DFT results

Within derived from a Pourbaix diagram (r2SCAN, with tabulated energies of ions and oxides), Fe24AsS23 in P4mm is found to have a max. ΔG_pbx per Fe atom (pH 0, −0.2 to 0.2 V) of 0.88 eV.